Calculated properties

| Compound | Space group | Case | Theory | Remark | Result | experiment |
|---|---|---|---|---|---|---|
| Pt | Fm-3m | -1.5% biaxial strain in the (001) plane | r²SCAN | - | phonon-limited in-plane resistivity ρab at room temperature 9.820 μΩ-cm; phonon-limited resistivity along the c axis at room temperature 9.526 μΩ-cm; dimensionless electron–phonon coupling λel-ph 0.670; electronic mean free path at room temperature 5.319 nm | unstrained Pt (Fm-3m): resistivity = 10.6 μΩ cm (wire), resistivity = 10.6 μΩ cm (bulk), electron–phonon coupling constant = 0.6 (empirical, from tunnelling, Tc and specific heat) |
| C3TaTi2 | P-3m1 | same cell size and shape as ZrTi2C3 | GGA-PBEsol | - | phonon-limited in-plane resistivity ρab at room temperature 20.83 μΩ-cm; phonon-limited resistivity along the c axis at room temperature 18.87 μΩ-cm; dimensionless electron–phonon coupling λel-ph 0.460; electronic mean free path at room temperature 6.659 nm | - |
| L12 GeNi3 | Pm-3m | +2.4% [111] uniaxial strain | r²SCAN | doubtful | phonon-limited in-plane resistivity ρab at room temperature 39.76 μΩ-cm; phonon-limited resistivity along the c axis at room temperature 42.00 μΩ-cm; dimensionless electron–phonon coupling λel-ph 0.124; electronic mean free path at room temperature 9.875 nm | - |
| hcp Y | - | - | GGA-PBEsol | - | phonon-limited in-plane resistivity ρab at room temperature 70.56 μΩ-cm; phonon-limited resistivity along the c axis at room temperature 32.64 μΩ-cm; dimensionless electron–phonon coupling λel-ph 0.665; electronic mean free path at room temperature 2.175 nm | resistivity = 72.5 μΩ cm (in the basal plane, 295 K, handbook value), resistivity = 35 μΩ cm (hexagonal, along c), electron–phonon coupling constant = 0.3 (α) |
| CInTi2 | P63/mmc | pressure: 7.5 GPa | GGA-PBEsol | - | phonon-limited in-plane resistivity ρab at room temperature 7.572 μΩ-cm; phonon-limited resistivity along the c axis at room temperature 33.88 μΩ-cm; dimensionless electron–phonon coupling λel-ph 0.122; electronic mean free path at room temperature 19.85 nm | CInTi2 (P63/mmc) at ambient pressure: resistivity = 20 μΩ cm (300 K), resistivity = 20 μΩ cm (polycrystal, 295 K) |
| hcp Zn | - | - | GGA-PBEsol | - | phonon-limited in-plane resistivity ρab at room temperature 5.205 μΩ-cm; phonon-limited resistivity along the c axis at room temperature 4.895 μΩ-cm; dimensionless electron–phonon coupling λel-ph 0.346; electronic mean free path at room temperature 20.09 nm | resistivity = 5.9 μΩ cm (hexagonal, single crystal, in the basal plane, 298 K), resistivity = 6.23 μΩ cm (single crystal, along c, 293 K), electron–phonon coupling constant = 0.37 |
| AlB2-type HfB2 | P6/mmm | -2.4% uniaxial strain along [0001] | GGA-PBEsol | - | phonon-limited in-plane resistivity ρab at room temperature 4.306 μΩ-cm; dimensionless electron–phonon coupling λel-ph 0.122; electronic mean free path at room temperature 50.48 nm | unstrained HfB2 (P6/mmm): resistivity = 8.8 μΩ cm (293 K) |
| CaP2Ru2 | I4/mmm | - | GGA-PBEsol | - | phonon-limited in-plane resistivity ρab at room temperature 17.67 μΩ-cm; phonon-limited resistivity along the c axis at room temperature 12.33 μΩ-cm; dimensionless electron–phonon coupling λel-ph 0.247; electronic mean free path at room temperature 11.74 nm | - |
| D022-TiGa3 | I4/mmm | +1% biaxial strain in the (001) plane | GGA-PBEsol | - | phonon-limited in-plane resistivity ρab at room temperature 12.73 μΩ-cm; phonon-limited resistivity along the c axis at room temperature 13.68 μΩ-cm; dimensionless electron–phonon coupling λel-ph 0.225; electronic mean free path at room temperature 11.58 nm | - |
| MoTa | P4/nmm | same cell size and shape as WMo | GGA-PBEsol | - | phonon-limited in-plane resistivity ρab at room temperature 3.840 μΩ-cm; phonon-limited resistivity along the c axis at room temperature 4.252 μΩ-cm; dimensionless electron–phonon coupling λel-ph 0.249; electronic mean free path at room temperature 17.92 nm | - |
| beta-Sn | I41/amd | - | GGA-PBEsol | - | phonon-limited in-plane resistivity ρab at room temperature 8.586 μΩ-cm; phonon-limited resistivity along the c axis at room temperature 13.83 μΩ-cm; dimensionless electron–phonon coupling λel-ph 0.776; electronic mean free path at room temperature 9.145 nm | resistivity = 9.9 μΩ cm (tetragonal, single crystal, in the basal plane, 293 K), resistivity = 13.3 μΩ cm (tetragonal, along c, 298 K), electron–phonon coupling constant = 0.72 (inversion of superconducting tunnelling spectra) |
| GeMo | P-6m2 | - | GGA-PBEsol | - | phonon-limited in-plane resistivity ρab at room temperature 21.03 μΩ-cm; phonon-limited resistivity along the c axis at room temperature 8.642 μΩ-cm; dimensionless electron–phonon coupling λel-ph 0.169; electronic mean free path at room temperature 14.37 nm | - |
| LaTe | P63/mmc | - | GGA-PBEsol | - | phonon-limited in-plane resistivity ρab at room temperature 54.45 μΩ-cm; phonon-limited resistivity along the c axis at room temperature 29.17 μΩ-cm; dimensionless electron–phonon coupling λel-ph 0.294; electronic mean free path at room temperature 6.203 nm | LaTe (NaCl type, Fm-3m): resistivity = 50 μΩ cm |
| NiAs-type IrSn | P63/mmc | +0.8% biaxial strain in the (0001) plane | GGA-PBEsol | - | phonon-limited in-plane resistivity ρab at room temperature 7.868 μΩ-cm; phonon-limited resistivity along the c axis at room temperature 16.81 μΩ-cm; dimensionless electron–phonon coupling λel-ph 0.317; electronic mean free path at room temperature 12.11 nm | - |
| epsilon-HfH2 | I4/mmm | +1.6% biaxial strain in the (001) plane, other dimensions held | GGA-PBEsol | - | phonon-limited in-plane resistivity ρab at room temperature 11.92 μΩ-cm; phonon-limited resistivity along the c axis at room temperature 11.97 μΩ-cm; dimensionless electron–phonon coupling λel-ph 0.195; electronic mean free path at room temperature 17.48 nm | - |
| Al3Ru2 | I4/mmm | - | GGA-PBEsol | - | phonon-limited in-plane resistivity ρab at room temperature 6.820 μΩ-cm; phonon-limited resistivity along the c axis at room temperature 22.05 μΩ-cm; dimensionless electron–phonon coupling λel-ph 0.166; electronic mean free path at room temperature 21.20 nm | - |